DFT results

According to r²SCAN, HgZnMg2STe3 (space group Pmm2) ((001) biaxial strain, ε_∥ = +1%, ε_⊥ = 0) has a mean distance to the nearest neighbour of 2.612 Å, a shortest distance from Zn to its first shell of neighbours of 2.525 Å and a longest distance from Zn to its first shell of neighbours of 2.648 Å.
At the MACE-MPA-0 (machine-learned potential) level, LuLaO3 (space group P3m1) shows a volume of 14.7 Å³ per atom.
Experiment gives PtTe2 (P-3m1) a volume of 24.43 Å³/atom (diffraction). At the optB88-vdW level, 1T-PtTe2 shows a volume of 25.9 Å³ per atom.
According to SevenNet-l3i5 (machine-learned potential), HfCrN2 (space group P-6m2) (on the lattice of HfTiN2) (remark: without LO-TO splitting) has a highest zone-center phonon of 635 cm⁻¹.